First-principles data

rev-vdW-DF2 predicts that intermetallic NbMo11Al4 (Amm2, #38) has a density of states within about 0.4 eV of the Fermi energy of 0.430 states/eV per atom.
SOGGA predicts that a neutral S interstitial in Ta3WS7Se (Cm) (36-atom cell) has a density of states within about 0.4 eV of the Fermi energy of 0.486 states/eV per atom.
HSE06 hybrid DFT predicts that a (100)-oriented ordered InP0.4As0.6 surface (I-4m2, #119) (film 4.2 angstroms in thickness) has an E_vac − E_VBM of 5.53 eV.
HSEsol predicts that a Ge_Ta center in tantalum disilicide (P3_112, #151) (substituted fraction x = 1/9) (remark: doubtful: the average over energy may be far from the value at the Fermi level itself, and can even change the other way) has a density of states within about 0.4 eV of the Fermi energy of 0.236 states/eV per atom.
DFT-LDA gives LaCu2Bi2S2O4 (C2/m, #12) a density of states within about 0.4 eV of the Fermi energy of 0.366 states/eV per atom.
DFT-LDA gives ordered In0.75Ga0.125Al0.125N (Cm, #8) a computed largest energy gap near the Fermi level of 0.239 eV and a computed E_gap (HOMO-LUMO) of 0.239 eV.
HSE06 hybrid DFT predicts that a V_O (q = 0) center (4-fold site) in strontium scandium titanium oxide Sr2ScTiO6 (C2/m, #12) (supercell of 30 atoms) has a density of states within about 0.4 eV of the Fermi energy of 0.150 states/eV per atom, a near-EF spin polarization of -51.08 %, a net spin magnetic moment per cell of 1 μB and a maximum site-projected spin moment of 0.246 μB.
SOGGA gives the tantalum cobalt nickel silicide TaCoNiSi3 (R3m, #160) (remark: doubtful: it includes the strain energy of another functional's geometry) a heat of formation of -0.54 eV/atom.
PBEsol+SOC predicts that intermetallic CrRh3 (Pm-3m, #221) has a density of states within about 0.2 eV of the Fermi energy of 0.924 states/eV per atom, a maximum site-projected spin moment of 1.718 μB and a maximum absolute site-resolved orbital moment m_orb of 0.020 μB.
When CrSi2 (P6222) is measured, the volume is 12.02 Å³/atom (diffraction). DFT (PBEsol) predicts that C40 chromium disilicide has a cell volume per atom of 11.6 A^3/atom.
HISS predicts that a Sc_Zr center in Zr2InN MAX phase (substituted fraction x = 1/16) has a density of states within about 0.4 eV of the Fermi energy of 0.305 states/eV per atom.
HSE06 hybrid DFT predicts that Ta substituting for Zr in MgZrAu6 (C2/m) (1 in 4) has an energy of substitution of 2.00 eV.